Calculated properties

HfZrMoTiO8 [P222], +1.6% uniaxial strain along [010] | GGA-PBEsol | max. atomic spin moment m_s 1.099 μ_B | E_strain 2.373 meV atom⁻¹ | uniaxial stress σ (positive in tension) 4.422 GPa
SrMnSn [P4/nmm], at 0.5 GPa | r²SCAN | max. atomic spin moment m_s 4.133 μ_B
AgCoI4 [C2] | GGA-PBEsol | max. atomic spin moment m_s 2.180 μ_B
manganese fluorotitanate (MnTiF₆) [Fm-3m] | PBEsol+SOC | max. atomic spin moment m_s 4.517 μ_B | largest magnitude of the atomic orbital moment μ_L 0.001 μ_B
PbFeTeO₆ [P-31c] | mBEEF | max. atomic spin moment m_s 1.702 μ_B
wurtzite manganous sulfide, under an applied pressure of 3 GPa | HSE (remark: not the ground state) | max. atomic spin moment m_s 4.490 μ_B; vs measured: MnS (wurtzite, P63mc) at ambient pressure: ordered moment 5 μB (for Mn)
CrLiCs₂Br₆ [P-3m1], 120° spin-spiral state | GGA-PBEsol | max. atomic spin moment m_s 2.881 μ_B | E − E(FM start) -1.333 meV per Cr atom
NiGaF5 [Immm], on the lattice of ZnGaF5 | HSE | max. atomic spin moment m_s 1.833 μ_B
AlPrBaO₄ [I4mm] | ωB97X | max. atomic spin moment m_s 1.886 μ_B
AlNiCoNb [F-43m] | r²SCAN (remark: doubtful) | max. atomic spin moment m_s 1.410 μ_B
Ba2Fe2O5 [P4/mmm], spins up-down-up-down | GGA-PBEsol | max. atomic spin moment m_s 3.252 μ_B | density of states N(E) averaged over approximately E_F ± 0.4 eV 0.359 states/eV per atom; vs measured: BaFeO2.5 (monoclinic vacancy-ordered perovskite, P21/c): ordered moment 3.8 μB (for Fe, 300 K, neutron powder diffraction)
MnCdSe₂ [Cm], under biaxial strain of +1.6% in the (001) plane, other dimensions fixed | DFT-LDA | max. atomic spin moment m_s 4.088 μ_B
CrPbCs₂Cl₆ [Fm-3m], (001)-layered antiferromagnetic order | HSE | max. atomic spin moment m_s 3.675 μ_B
MnSrNa₂P₂O₈ [P-3m1] | HSE | max. atomic spin moment m_s 4.608 μ_B
CsCrTe2 [R3m], at 2 GPa | SCAN | max. atomic spin moment m_s 3.015 μ_B
manganese monoselenide (MnSe) [P-3m1], +2% (0001) biaxial strain | LDA+U | max. atomic spin moment m_s 4.350 μ_B
ScMnAsO [P4/nmm], spins parallel | HSE | max. atomic spin moment m_s 2.848 μ_B
OsCsBr₆ [R-3m] | DFT-LDA | max. atomic spin moment m_s 1.530 μ_B
RuMnLaBaO₆ [I-4] | HSE | max. atomic spin moment m_s 3.732 μ_B
Al₂Ni₃Co [Pmmm], moments aligned ↑↑↓ | GGA-PBEsol | max. atomic spin moment m_s 1.503 μ_B | relative energy vs. the run started with all spins parallel -4.240 meV per Co atom | density of states N(E) averaged over approximately E_F ± 0.4 eV 0.825 states/eV per atom | spin polarisation in the vicinity of the Fermi level -14.74 %
FeBiO4 [I41/a], at 6 GPa | HSE (remark: doubtful: the result may owe much to the strain of another method's geometry) | max. atomic spin moment m_s 3.055 μ_B
rhombohedral bismuth iron oxide [R3c] | WC | max. atomic spin moment m_s 3.478 μ_B; vs measured: ordered moment 3.8 μB (for Fe, approximate)
Cd₇MnSeTe₇ [Pmm2] | HSE | max. atomic spin moment m_s 4.532 μ_B
SnNi₄SiO₈ [F-43m], up-up-down-down magnetic structure | DFT-LDA | max. atomic spin moment m_s 1.479 μ_B | total energy relative to the ferromagnetically initialised calculation 21.93 meV per Ni atom